Simulation summary

ilmenite NiTiO3 (R-3), (0001) surface, 9.2 Å film by DFT (PBE) -> ionisation energy 5.32 eV
A-lanthanum oxide(11-20) slab, 5.9 Å thick layer by HSE06@PBE -> ionisation energy 4.79 eV
RbScO2(11-20) slab (No. 194), 4.9 Å thick layer by DFT (PBE) -> EA 1.21 eV
Ga5AlN6(10-10) slab (No. 157), 14.3 Å thick layer by vdW-DF-C09 -> ionisation energy 5.99 eV
CsMn2P2(1 0 1) slab (No. 139), 10.9 Å thick layer by revPBE -> DOS near E_F (about ±0.2 eV) 0.536 states/eV per atom, degree of spin polarisation around E_F -43.31 %, maximum local spin moment 3.127 μB
gold(I) chloride (AuCl) (No. 141) by r2SCAN meta-GGA -> cell volume per atom 25.9 Å³/atom
Y2Sc2HfZrO10 (No. 8) by r2SCAN meta-GGA -> m_h* (harmonic average over directions) 1.791 mₑ, mixing energy relative to Y4HfZrO10 and Sc4HfZrO10 in the Amm2 structure 15.70 meV atom⁻¹
InGaTe2 (No. 166), Hg substitutional on Ga (HgGa), on 1 of 7 sublattice sites by DFT (PBE) -> DOS near E_F (about ±0.4 eV) 0.382 states/eV per atom
δ-Ni2Al3 by DFT (PBEsol) -> DOS near E_F (about ±0.4 eV) 0.283 states/eV per atom
GeAs3 (No. 229) by MACE-MPA-0 (machine-learned potential) -> K_0 78 GPa
BaCaTiNbO6 (P4mm) by MACE-MPA-0 (machine-learned potential) (remark: doubtful: the cell and its end members may not have kept one structure) -> mixing energy relative to Ba2TiNbO6 and Ca2TiNbO6 in the P4/mmm structure -3.140 meV atom⁻¹
Pb3Sn2S5(0 1 0) slab (No. 12), 8.4 Å thick layer by DFT (PBE) -> calculated minimum direct band gap 1.211 eV
CsCl-type YAu(1 1 0) slab, 7.6 Å thick layer by DFT (PBE) -> surface energy σ 0.96 J/m²
SrPbZrHfO6 (I-4) by DFT (PBE) (remark: doubtful) -> m_h* (harmonic average over directions) 1.460 mₑ
Ta2Nb5WC2N6 (No. 107) by DFT (PBE) (remark: doubtful: it includes the strain energy of another functional's geometry) -> mixing energy relative to TaNb3CN3 and TaW3CN3 in the P4mm structure 23.33 meV atom⁻¹
BeZrB, thin (11-20)-oriented layer, around 8 Å in thickness, indices relative to the ordered structure's axes, outermost Be exchanged for Ga by DFT (PBEsol) -> work function φ 4.50 eV
Al4P2S3 (No. 187) by DFT (PBE) -> unit-cell parameter a 7.533 Å, c lattice constant 3.490 Å, crystal density 2.576 g/cm³, average distance from each atom to its closest neighbor 2.406 Å, average bond length from P to its 3 closest atoms 2.511 Å
Ag2TaSbO6 (R-3) by DFT (PBEsol) (remark: doubtful: it includes the strain energy of another functional's geometry) -> mixing energy relative to AgTaO3 and AgSbO3 in the R-3c structure -7.176 meV atom⁻¹
WSiC2 (No. 186), neutral vacant Si site (VSi), 32 atoms per supercell by DFT (PBEsol) -> average displacement of first-nearest-neighbor atoms away from the defect site 0.253 Å, maximum host-atom displacement 0.394 Å
CrB-type nickel monoboride, Co substitutional on Ni (CoNi), on 1 of 12 sublattice sites by r2SCAN meta-GGA -> DOS near E_F (about ±0.4 eV) 0.297 states/eV per atom
TaIrO4 (Pmn21), Ti substituting for Ta, 1 in 4 by vdW-DF-cx -> DOS near E_F (about ±0.4 eV) 0.353 states/eV per atom
Ge3Si (No. 8) by GFN1-xTB (tight binding) -> cell volume per atom 23.7 Å³/atom
low cristobalite (silica), (0 0 1) facet, 15.5 Å thick layer by DFT (PBEsol) -> ionisation energy 7.90 eV [observed: SiO2 (amorphous): ionisation energy 9.4 eV]
LaGaTe3 (No. 156), neutral antisite Te on the Ga sublattice (TeGa), 35 atoms per supercell by PBE+D3(BJ) -> net spin magnetisation per cell 1 μB, maximum local spin moment 0.201 μB
tin (Sn) (No. 194), substitutional Sb atom (SbSn) (site 1 of 2), with 12.5% antimony by DFT (PBEsol) (remark: doubtful) -> c lattice constant 15.09 Å
hexagonal germanium dioxide by rigid-ion Morse (force field) -> cell volume per atom 16.6 Å³/atom [observed: volume 13.54 Å³/atom (298 K, diffraction)]
VMo3N4 (No. 194) by DFT (PBEsol) -> cell volume per atom 9.5 Å³/atom
KH (Fm-3m), (110) surface, 11.9 Å film by DFT (PBEsol) -> surface energy σ 0.33 J/m²
Ag2IBr (No. 129) by HSE06@PBE -> calculated band-gap energy 1.84 eV
Pd5PtGe3(0 1 0) slab (No. 38), 17.3 Å thick layer by DFT (PBEsol) -> average distance from each atom to its closest neighbor 2.489 Å, height difference between the highest and lowest nuclei in the film 15.61 Å, minimum nearest-neighbour distance 2.404 Å
ScTlS2 (No. 194) by DFT (PBE) -> calculated minimum direct band gap 1.695 eV
tantalum disulfide (TaS2), Cl substitutional on S (ClS) in a sheet, on 1 of 24 sublattice sites by DFT (PBEsol) -> unit-cell parameter a 3.340 Å, vertical distance between the top and bottom atoms 3.251 Å, average nearest-neighbor distance at the 3-coordinate dopant site 2.657 Å, per-atom area change ΔA/A_0 0.724 %